{"compound": "CrMo4W4(010) slab", "space_group": "#69", "system": "4.7 Å thick film", "method": "DFT-PBEsol", "work function Φ [eV]": 4.31}
{"compound": "Ga3Sr2(001) slab", "space_group": "#63", "system": "6.5 Å thick film", "method": "r²SCAN+D3(BJ)", "work function Φ [eV]": 2.97}
{"compound": "AgCuZnSnSe4", "space_group": "I-4", "system": "Ge substituting for Sn, 1 in 4", "measured": "AgCuZnSnSe4 (alloy, I-4): band gap = 1.12 eV (film)", "method": "DFT-HSE06", "remark": "doubtful", "computed largest energy gap near the Fermi level [eV]": 0.930}
{"compound": "Na2CN2", "space_group": "C2/m", "system": "(010) surface, 14.8 Å film", "method": "DFT-HSE06", "VBM depth below vacuum [eV]": 5.05}